At the DFT (PBE) level, a N_B center in CrB-type niobium monoboride (substitution level 1/14) shows a density of states within about 0.4 eV of the Fermi level of 0.289 states/eV per atom.

At the DFT (PBE) level, Cd₂Zn₂S₃Se (Amm2, No. 38) shows a volume of 24 Å³ per atom.

According to PBE+D3(BJ), a 2D sheet of 1T-platinum diselenide (P3̄m1, No. 164) (N = 3 layers) has a work function of 4.7 eV.

At the rev-vdW-DF2 level, a Ta_Nb center in NbC (niobium carbide) (I4/mmm, No. 139) ((001)-oriented, in-plane biaxial strain of -0.8%, 1 of 16 sites doped) shows a density of states within about 0.4 eV of the Fermi level of 0.350 states/eV per atom.

At the r²SCAN+D3(BJ) level, a sheet of Hf2SSe3 (Pm) (1 layer) shows a cleavage energy of 0.3 J/m².

At the DFT (PBE) level, a 2D sheet of MoWSe₃Te (P2/m, No. 10) (N = 2 layers) shows an electron affinity of 4.0 eV.

At the DFT (LDA) level, GaVC2 (R3m) shows a mean electron mass of 0.56 electron masses.

In the lab, LiNbO3 (R3c) shows a shear modulus of 66.86 GPa (trigonal, single crystal, 298 K, Hill average of single-crystal constants, adiabatic, ultrasonic pulse), a Young's modulus of 170 GPa, a C11 of 203 GPa (trigonal, 298 K), a C12 of 53 GPa (single crystal), a C13 of 75 GPa (single crystal) and a C33 of 241.18 GPa (single crystal, constant electric field, ultrasonic). According to DFT (PBE), rhombohedral lithium niobate (R3c, No. 161) has a shear modulus (Hill average) of 41.20 GPa, a Young's modulus (Hill average) of 108.9 GPa, an elastic constant C11 of 174.3 GPa, an elastic constant C12 of 63.58 GPa, an elastic constant C13 of 57.70 GPa and an elastic constant C33 of 208.3 GPa.

At the PBE+D3(BJ) level, VTiP₂S₆ (C2, No. 5) (remark: doubtful) shows a net moment of 0.1 μB per atom.

At the optB88-vdW level, a S_Br center in rock-salt sodium bromide (substitution level 1/16) shows a net spin moment of the cell of 1 μB and a largest spin moment on one atom of 0.788 μB.

At the DFT (PBE) level, Ge substituting for As (site 1 of 3) in B3As2Sb (Cm) (1 in 12) shows a lattice constant a of 6.092 Å, a lattice constant b of 10.56 Å, a lattice constant c of 6.096 Å, a mean distance from the doped site to its 4 nearest neighbours of 2.130 Å and a change in volume per atom of -0.079 %.

When Ti (phase not stated) is measured, the mean surface energy is 1.69 J/m² (solid-vapor, at the melting point). According to DFT (PBE), the (110) surface plane of face-centered cubic titanium (t_film = 11.5 Å) (remark: doubtful: it includes the strain energy of another functional's geometry) has a surface energy of 2.1 J/m².

At the DFT (r2SCAN) level, the (010) surface plane of thortveitite-type manganese pyrovanadate (t_film = 4.3 Å) shows a net moment of 0.9 μB per atom.

In the lab, the (111) surface of Pt3Ti (Pm-3m) shows a work function of 5.02 eV (single crystal, (111) face, ultraviolet photoelectron spectroscopy). At the DFT (PBEsol) level, the (111) surface plane of Cu3Au-type Pt₃Ti (t_film = 6.8 Å) shows a work function of 5.3 eV.

At the vdW-DF level, a 2D sheet of rhombohedral bismuth selenide (1L) shows an electron affinity of 4.9 eV.

According to rSCAN, a sheet of MoSeTe (P-3m1) (3 layers) has a calculated smallest direct gap of 1.307 eV.

According to DFT (PBE), Nb₂C (diniobium carbide) (P3̄m1, No. 164) has a density of states within about 0.4 eV of the Fermi level of 0.502 states/eV per atom.

According to rVV10, Sb₆SSe₄Te₄ (Cm, No. 8) has an energy of formation of -0.2 eV per atom.

At the DFT (PBE) level, a (010) surface slab of InI (indium(I) iodide) (roughly 12 Å in thickness, outermost In sites occupied by K) shows an ionization potential of 3.7 eV.

At the DFT (r2SCAN) level, AuSrSi₃ (I4mm, No. 107) shows a density of states within about 0.4 eV of the Fermi level of 0.262 states/eV per atom.

At the DFT (LDA) level, a sheet of HfPtSSe3 (Pm) (2 layers) shows a cleavage energy of 0.3 J/m².

At the DFT (r2SCAN) level, SnRbCsCl₆ (F4̄3m, No. 216) shows a bulk modulus of 13 GPa.

At the DFT (PBE) level, NiCoSi₂ (Pmc2₁, No. 26) shows a volume of 12 Å³ per atom.

According to PBE0, CdZn₃O₄ (P4̄3m, No. 215) (remark: doubtful: it includes the strain energy of another functional's geometry) has an energy of mixing from CdO and ZnO in the F-43m structure of 24.86 meV/atom.